Computed values

| Compound | Space group | Case | Method | Remark | Result | experimental value |
|---|---|---|---|---|---|---|
| MgZrRuRh | F-43m | - | HSE06 hybrid DFT | - | electronic density of states near the Fermi level (within about 0.2 eV) 0.467 states/eV per atom; average v_F 6.806 10⁵ m/s; Voigt–Reuss–Hill shear modulus 78.28 GPa; aggregate Young's modulus Y (VRH) 203.0 GPa; elastic stiffness coefficient c11 283.2 GPa; elastic stiffness coefficient c12 107.7 GPa | - |
| Bi2SSe2 | R-3m, rhombohedral | - | HSE06+D3 | - | volume per atom 28.1 Å3/atom | - |
| MgZn3S2Se2 | Amm2 | - | r2SCAN meta-GGA | - | formation energy from the elements -1.06 eV per atom | - |
| Mg4ZnO5 | I4/m | - | mTASK | doubtful | hole effective mass (harmonic mean over directions) 2.050 m_0 | - |
| Cs2PbBr4 | C2/m | +1% biaxial strain in the (010) plane | r2SCAN meta-GGA | - | lowest ω_opt(Γ) (< 0 if imaginary) 34.85 cm-1; ⟨ε_∞⟩ 3.321; long-wavelength index of refraction (isotropic average) 1.822 | - |
| V3TiC4 | Cmmm, orthorhombic | - | r2SCAN meta-GGA | - | volume per atom 9.2 Å3/atom | - |
| RuO2 | P42/mnm | -0.75% biaxial strain in the (001) plane | r2SCAN meta-GGA | - | volume per atom 10.3 Å3/atom | unstrained RuO2 (P42/mnm): volume = 10.45 Å³/atom (diffraction) |
| YScSe2 | R-3m, rhombohedral | - | DFT (PBEsol) | - | bulk modulus B 89 GPa | - |